Measurements on unstrained ZrTiO4 (zirconium titanate, Zr/Ti disordered, Pbcn) find a highest zone-centre phonon of 790 cm⁻¹ (powder, Raman spectroscopy). ZrTiO₄ in Cmmm (-0.75% strain applied along the [001] axis) was studied in DFT (PBE) (remark: without LO-TO splitting), where its highest phonon wavenumber at q = 0 (without LO–TO splitting) equals 762 cm^-1.
Within PET-OMAD-S (machine-learned potential), Sr2TiNbSe6 in P-3m1 (remark: without LO-TO splitting) is found to have a highest phonon wavenumber at q = 0 (without LO–TO splitting) of 292 cm^-1.
HfSiC₂ in P3m1 (-0.5% isotropic strain within the (11-20) plane) was studied in DFT (PBE) (remark: without LO-TO splitting), where its highest phonon wavenumber at q = 0 (without LO–TO splitting) equals 846 cm^-1.
Within DFT (PBEsol), InGaAlSb₃ in Cm (remark: without LO-TO splitting) is found to have a highest phonon wavenumber at q = 0 (without LO–TO splitting) of 307 cm^-1.
In₂PSb in R3m was studied in PET-MAD-S 1.6+D3(BJ) (machine-learned potential) (remark: without LO-TO splitting), where its highest phonon wavenumber at q = 0 (without LO–TO splitting) equals 323 cm^-1.
YScInN₃ in P3m1 was studied in r2SCAN meta-GGA (remark: without LO-TO splitting), where its highest phonon wavenumber at q = 0 (without LO–TO splitting) equals 604 cm^-1.
Within PET-OMAD-S+D3(BJ) (machine-learned potential), Ge₅SiN₈ in I-4 (remark: without LO-TO splitting) is found to have a highest phonon wavenumber at q = 0 (without LO–TO splitting) of 879 cm^-1.
PbGe4Se2Te3 in Cm was studied in PET-MAD-S 1.6 (machine-learned potential) (remark: without LO-TO splitting), where its highest phonon wavenumber at q = 0 (without LO–TO splitting) equals 193 cm^-1.
Within PET-OMat-S (machine-learned potential), TaMo₃CN in Cm (remark: without LO-TO splitting) is found to have a highest phonon wavenumber at q = 0 (without LO–TO splitting) of 644 cm^-1.
Within DFT (PBEsol), C3Si in P-4m2 (+2% biaxial strain in the (001) plane) (remark: without LO-TO splitting) is found to have a highest phonon wavenumber at q = 0 (without LO–TO splitting) of 1030 cm^-1.
Ba₂BiNbO₆ in Amm2 was studied in MACE-MPA-0 (machine-learned potential) (remark: without LO-TO splitting), where its highest phonon wavenumber at q = 0 (without LO–TO splitting) equals 705 cm^-1.
half-Heusler TaFeSb in F-43m was studied in r2SCAN meta-GGA (remark: without LO-TO splitting), where its highest phonon wavenumber at q = 0 (without LO–TO splitting) equals 275 cm^-1.
Within PET-OMAD-S (machine-learned potential), Sn₃SeTe₂ in P-3m1 (remark: without LO-TO splitting) is found to have a highest phonon wavenumber at q = 0 (without LO–TO splitting) of 136 cm^-1.
NaAs in P4/mmm was studied in DFT (PBEsol) (remark: without LO-TO splitting), where its highest phonon wavenumber at q = 0 (without LO–TO splitting) equals 221 cm^-1.
Within MACE-MPA-0 (machine-learned potential), ScAlSi₂O₇ in C2 (remark: without LO-TO splitting) is found to have a highest phonon wavenumber at q = 0 (without LO–TO splitting) of 1053 cm^-1.
Within PET-OMat-S (machine-learned potential), LaHg₂ in P6/mmm (-2% isotropic strain within the (0001) plane) (remark: without LO-TO splitting) is found to have a highest phonon wavenumber at q = 0 (without LO–TO splitting) of 120 cm^-1.
In the lab, Si0.5Ge0.5 (diamond-type random alloy, Fd-3m) shows a highest zone-centre phonon of 490 cm⁻¹ (film, 300 K, Raman scattering). Within r2SCAN meta-GGA, SiGe in Pmm2 (+3% biaxial strain in the (001) plane) (remark: without LO-TO splitting) is found to have a highest phonon wavenumber at q = 0 (without LO–TO splitting) of 458 cm^-1.
Within PET-OMat-S (machine-learned potential), Ga₂PSb in P3m1 (remark: without LO-TO splitting) is found to have a highest phonon wavenumber at q = 0 (without LO–TO splitting) of 319 cm^-1.
Within DFT (PBEsol), GeSi₂C₂Sn in P3m1 (remark: without LO-TO splitting) is found to have a highest phonon wavenumber at q = 0 (without LO–TO splitting) of 789 cm^-1.
A sheet of MoSe2 (-0.5% biaxial strain in its plane) was studied in Stillinger-Weber (force field) (remark: without LO-TO splitting), where its highest phonon wavenumber at q = 0 (without LO–TO splitting) equals 403 cm^-1.
YPt₂InSb in P4/nmm was studied in PET-MAD-S 1.6 (machine-learned potential) (remark: without LO-TO splitting), where its highest phonon wavenumber at q = 0 (without LO–TO splitting) equals 201 cm^-1.
Within r2SCAN+D3(BJ), 1T-SnSe₂ in P-3m1 (remark: without LO-TO splitting) is found to have a highest phonon wavenumber at q = 0 (without LO–TO splitting) of 251 cm^-1.
Within MACE-MPA-0 (machine-learned potential), Bi₂O₂Se in I4/mmm (+0.8% isotropic strain within the (001) plane) (remark: without LO-TO splitting) is found to have a highest phonon wavenumber at q = 0 (without LO–TO splitting) of 408 cm^-1.
MgZn₃O₄ in I-42m (-1.5% isotropic strain within the (001) plane) was studied in DFT (PBE) (remark: without LO-TO splitting), where its highest phonon wavenumber at q = 0 (without LO–TO splitting) equals 530 cm^-1.